Computed values

Task: estimate the GW (G0W0 from PBE) result for diamond cubic Si (Fd-3m).
Answer: calculated band-gap energy 1.07 eV
When Si (Fd-3m) is measured, the band gap is 1.11 eV (300 K).

Task: estimate the LDA result for tetragonal diplatinum silicide (Pt2Si) (#139) (at a pressure of 7.5 GPa).
Answer: calculated band-gap energy 0.00 eV

Task: estimate the GW (G0W0 from PBE) result for GaBP2 (P-4m2) (-1% biaxial strain in the (001) plane).
Answer: calculated band-gap energy 0.94 eV

Task: estimate the GW (G0W0 from PBEsol) result for zinc-blende ZnS (at a pressure of 10 GPa).
Answer: calculated band-gap energy 3.84 eV
As measured, ZnS (F-43m) at ambient pressure has a band gap of 3.7 eV (295 K, optical transmission).

Task: estimate the HSE03 result for tetragonal TiSnS4 (#82) (fixed ZrSnS4 cell).
Answer: calculated band-gap energy 1.75 eV

Q: What does WC give for cubic sodium sulphide?
A: The calculated band-gap energy is 2.41 eV.

Task: estimate the PBE result for CaZnC2O6 (R-3).
Answer: calculated band-gap energy 3.97 eV

Task: estimate the HSE06@PBE result for cubic lithium antimonide (Li3Sb) (#225) (under +5.4% shear between [001] and [110]).
Answer: calculated band-gap energy 1.04 eV
In experiments on unstrained Li3Sb (β, Fm-3m), the band gap is 1.25 eV.

Task: estimate the PBE+SOC result for gray tin (tin) (+1.5% (001) biaxial strain).
Answer: calculated band-gap energy 0.00 eV
When unstrained Sn (α (gray tin), Fd-3m) is measured, the band gap is 0.0 eV (zero-gap).

Q: What does HSE06@PBE give for H2CdO2 (P-3m1) (-1% biaxial strain in the (0001) plane)?
A: The calculated band-gap energy is 3.32 eV.
Measurements on H2CdO2 (P-3m1) find a band gap of 4.45 eV (nanostructure, 40 nm, optical absorption).

Q: What does HSE06@PBE give for rock-salt sodium fluoride (#225) (-1% uniaxial deformation along [111])?
A: The calculated band-gap energy is 8.45 eV.
In experiments on unstrained NaF (NaCl structure, Fm-3m), the band gap is 11.6 eV.

Task: estimate the r2SCAN result for tetragonal Nb2TaRu3 (#123).
Answer: calculated band-gap energy 0.00 eV

Q: What does PBEsol give for trigonal Pt2Al3 (#164) (at a pressure of 10 GPa)?
A: The calculated band-gap energy is 0.00 eV.

Task: estimate the PBEsol result for zinc-blende gallium arsenide (#216) (under +1.5% shear between [110] and [001]).
Answer: calculated band-gap energy 0.32 eV
Experiment gives unstrained GaAs (sphalerite, F-43m) a band gap of 1.43 eV (at Γ).

Task: estimate the LDA result for tetragonal NbTiN2 (#129) (fixed HfTiN2 cell).
Answer: calculated band-gap energy 0.00 eV

Task: estimate the PBEsol result for tetragonal TaGeSi (#107).
Answer: calculated band-gap energy 0.00 eV
In the lab, TaGeSi (phase not stated) shows a band gap of 0 eV (metallic, no gap).

Q: What does HSE03 give for trigonal ordered Ta1.5Nb0.5C (#156) (fixed Ta3VC2 cell)?
A: The calculated band-gap energy is 0.00 eV.

Task: estimate the PBEsol result for NaZnAs (P4/nmm).
Answer: calculated band-gap energy 0.42 eV

Task: estimate the GW (G0W0 from PBE) result for rock-salt quicklime (#225) (at a pressure of 15 GPa).
Answer: calculated band-gap energy 5.86 eV
Experiment gives CaO (Fm-3m) at ambient pressure a band gap of 6.9 eV (direct, optical).

Q: What does LDA give for cubic Sr3MgO4 (#221)?
A: The calculated band-gap energy is 2.20 eV.

Q: What does HSE06@PBE give for trigonal ordered Mg0.5Cd0.5Se (#156)?
A: The calculated band-gap energy is 2.24 eV.

Task: estimate the GW (G0W0 from PBE) result for zinc-blende BeSe (F-43m) (at 3 GPa).
Answer: calculated band-gap energy 3.66 eV
Experimentally, BeSe (F-43m) at ambient pressure has a band gap of 4.0 eV.

Q: What does HSE06 give for trigonal GaAl2N3 (#156)?
A: The calculated band-gap energy is 4.29 eV.
Experiment gives GaAl2N3 (alloy, P63mc) a band gap of 4.87 eV (film, optical transmittance and reflectance).

Q: What does RPBE give for Cr (Im-3m)?
A: The calculated band-gap energy is 0.00 eV.
When Cr (Im-3m) is measured, the band gap is 0 eV (a metal, no gap).